First-principles data

PBE0@PBE gives NaCl-type KI a calculated electronic band gap of 5.71 eV. Experimentally, it has a band gap of 6.3 eV.
DFT-PBEsol predicts that face-centered cubic La has a volume per atom of 34.1 A^3/atom. Experiment gives it a volume of 37.13 Å³/atom (diffraction).
DFT-PBEsol gives MoSi2-type Ti2Pd (+0.75% biaxial strain in the (001) plane) a lattice strain perpendicular to the (001) planes of -0.928 %.
DFT-PBEsol predicts that KLaO2 (#166) has a volume per atom of 18.2 A^3/atom. In the lab, it shows a volume of 18.49 Å³/atom (diffraction).